DFT results

Mg2Zn2S3Te (R3m), -0.75% biaxial strain in the (0001) plane by TM (remark: doubtful: the cell isn't fully relaxed) -> mean atomic volume 23 Å³ per atom
Co2N (#58), ε_biax = +0.8% in the (001) plane by mBEEF -> mean atomic volume 9 Å³ per atom; vs experimental value: unstrained Co2N (Pnnm): volume = 9.52 Å³/atom (diffraction)
BaSrSc2Se6 (Cm) by r²SCAN -> mean atomic volume 30 Å³ per atom
V3NbTi2N6 (#146) by r²SCAN+SOC -> mean atomic volume 9 Å³ per atom
TlSeO3F (P21/m) by r²SCAN+D3(BJ)-ATM -> mean atomic volume 16 Å³ per atom
Pt9TiHf2 (#164), ε_biax = -1.5% in the (0001) plane by r²SCAN+rVV10 -> mean atomic volume 15 Å³ per atom
AuAgBa2AsP (#8) by r²SCAN -> mean atomic volume 27 Å³ per atom
SrMgBiH (P4/nmm) by PBEsol -> mean atomic volume 23 Å³ per atom
GaInCa6O2 (#225), pressure: 4 GPa by PBEsol+D3(BJ) -> mean atomic volume 20 Å³ per atom
ordered Mg0.5Zn0.5Y (#225) by HISS -> mean atomic volume 25 Å³ per atom
InGaPAs (P3m1) by LDA -> mean atomic volume 23 Å³ per atom
InB3As2SbP (Pm) by PBEsol -> mean atomic volume 19 Å³ per atom